Calculated properties

| Compound | Symmetry | Case | measured | Method | Remark | Result |
|---|---|---|---|---|---|---|
| monoclinic ordered W₀.₅Mo₀.₅Si₀.₅Ge₁.₅ | Cm, monoclinic | under uniaxial strain of -1% in the [100] direction | - | PBEsol | - | D(E) averaged from about 0.2 eV below to about 0.2 eV above E_F 0.184 states/eV per atom; total energy per atom referenced to zero strain 1.747 meV atom⁻¹; uniaxial stress σ (positive in tension) -3.996 GPa |
| monoclinic Ge₃STe₂ | Cm, monoclinic | - | - | WC | - | theoretical band gap E_g 0.47 eV |
| NbS2IBr | P-1 | on the lattice of NbSe2IBr | - | rVV10 | without LO-TO splitting | ω_max(Γ) 543 1/cm |
| rhombohedral BaIr₂Cu | R3m, rhombohedral | -2.4% isotropic strain within the (0001) plane | - | LDA | - | theoretical band gap E_g 0.00 eV |
| rhombohedral CoPt₂Al₄ | R3̄m, rhombohedral | - | - | MACE-MPA-0 (machine-learned potential) | - | elastic constant C44 64.62 GPa; isotropic Poisson ratio (VRH) 0.307; polycrystalline longitudinal elastic wave velocity v_l 5.332 km s⁻¹; polycrystalline shear wave velocity 2.814 km s⁻¹; Debye characteristic temperature from elastic data 380.6 K |
| monoclinic RbLiZn₃O₄ | Cm, monoclinic | - | - | PBEsol | - | effective mass of electrons 0.28 m_e |
| tetragonal silicon(IV) sulfide | - | +0.8% isotropic strain within the (100) plane | unstrained SiS2 (I-42d): volume = 21.34 Å³/atom (diffraction) | PBEsol | - | volume per atom 22.0 Å³/atom |
| orthorhombic La₂RhAu | Amm2, orthorhombic | - | - | revTPSS | doubtful: it includes the strain energy of another functional's geometry | formation energy per atom -0.65 eV/atom |